First-principles data

DFT-r2SCAN predicts that Cd₃Hg₂Se₅ (space group No. 160) has a cell parameter a of 4.356 Å, a c-axis lattice parameter of 53.19 Å, a ρ of 6.461 g/cm3 and a ⟨dNN⟩ of 2.661 Å.

DFT-HSE06 gives Pb2TiNbO6 (space group P4/mmm) (+1% biaxial strain in the (001) plane) a lowest Γ-point phonon frequency excluding acoustic modes (imaginary reported as negative) of -55.08 cm⁻¹.

DFT-HSE06 gives α-vanadium pentoxide (space group No. 59) (+3% biaxial strain in the (100) plane, other dimensions held) a theoretical E_gap of 3.48 eV. In experiments on unstrained V2O5 (Pmmn), the optical gap is 2.31 eV (powder, diffuse reflectance).

PET-OMAD-S (machine-learned potential) predicts that Mg₂SnY₃ (space group No. 164) has a bulk elastic modulus of 49 GPa.

DFT-r2SCAN gives CeO₄Sn (space group No. 123) a theoretical E_gap of 1.17 eV.

DFT-r2SCAN gives Y₂Ge₂O₇ (yttrium pyrogermanate) (space group No. 11) a volume per atom of 13.7 Å³ per atom. When Y2Ge2O7 (P43212) is measured, the volume is 13.01 Å³/atom (295 K, diffraction).

SOGGA gives BaSrLa2Zn4Si4 (space group C2/m) an enthalpy of formation of -0.54 eV atom⁻¹.

MS-PBEl predicts that hexagonal close-packed titanium (+2% uniaxial strain along [0001], other dimensions held) has a mean density of states in a window of roughly ±0.2 eV centred on EF of 1.010 states/eV per atom, an average Fermi velocity of 2.924 10⁵ m/s, an E_strained − E_unstrained of 2.052 meV/atom and a longitudinal stress in uniaxial tension (+) or compression (−) of 3.979 GPa.

MACE-MPA-0 (machine-learned potential) predicts that AsCdP₃Sn₂Zn (space group No. 1) (remark: without LO-TO splitting) has an ω_max(Γ) of 315 cm⁻¹.

MACE-MPA-0 (machine-learned potential) gives TaPt2Cu (space group Pmmm) (remark: without LO-TO splitting) an ω_max(Γ) of 178 cm⁻¹.

PET-OMat-S (machine-learned potential) predicts that CoCuInTi (space group No. 216) has a longitudinal sound speed in the polycrystalline material of 4.721 km/s, a transverse acoustic velocity vT in polycrystalline form of 2.111 km/s and a Debye temperature from elastic constants of 289.9 K.

DFT-PBEsol predicts that CSn₃ (space group No. 166) has a volume per atom of 20.6 Å³ per atom.

DFT-r2SCAN predicts that NbO₈VY₂ (space group No. 119) has a theoretical E_gap of 3.75 eV.

r2SCAN+D3(BJ)-ATM predicts that AcCsS₂ (space group No. 166) has a theoretical E_gap of 3.02 eV.

PET-OMat-S (machine-learned potential) predicts that Ni₆Si₄Zr (space group No. 187) (remark: without LO-TO splitting) has an ω_max(Γ) of 417 cm⁻¹.

TM predicts that Co5Pt (space group Cmmm) (remark: doubtful: it includes the strain energy of another functional's geometry) has an enthalpy of formation of -0.02 eV atom⁻¹.

DFT-r2SCAN predicts that OII-hafnium oxide (+2.4% biaxial strain in the (001) plane, other dimensions held) (remark: without LO-TO splitting) has an ω_max(Γ) of 678 cm⁻¹. Experimentally, unstrained HfO2 (P21/c) has a highest zone-centre phonon of 773 cm⁻¹ (Raman scattering).

DFT-PBEsol predicts that SrCr2C2 (space group I4/mmm) (remark: without LO-TO splitting) has an ω_max(Γ) of 623 cm⁻¹.

CAM-B3LYP predicts that O₁₁Sb₂Ti₄ (space group No. 12) (remark: without LO-TO splitting) has an ω_max(Γ) of 958 cm⁻¹.

DFT-r2SCAN gives FeMn (space group No. 221) an average Fermi velocity of 3.287 10⁵ m/s.

r2SCAN+D4 gives Cd₂Hg₃S₆Zn (space group No. 8) a volume per atom of 24.4 Å³ per atom.

DFT (LDA) gives Al₂HfMn₃ (space group No. 123) a net spin moment of 0.89 μB/atom.

DFT-r2SCAN predicts that Fe₂C (diiron carbide) (space group No. 140) has a lowest Γ-point phonon frequency excluding acoustic modes (imaginary reported as negative) of 154.4 cm⁻¹.

HSE12s+SOC gives Nb₂PtS₈Ti (space group No. 156) (+2.4% biaxial strain in the (0001) plane) a theoretical E_gap of 0.00 eV.